First-principles data

- spinel zinc indate (space group Fd3̄m, cubic): PBEsol vL (polycrystal) 5.840 km s⁻¹, transverse wave speed cT in a polycrystalline solid 2.934 km s⁻¹, elastic Debye temperature θD 417.6 K
- indium monotelluride (InTe) (space group C2/m, monoclinic), (010) face, 8.9 Å film: HSEsol calculated bandgap 1.01 eV; vs expt.: bulk InTe (tetragonal TlSe-type, I4/mcm): band gap 0.4 eV (77 K, scanning tunnelling spectroscopy)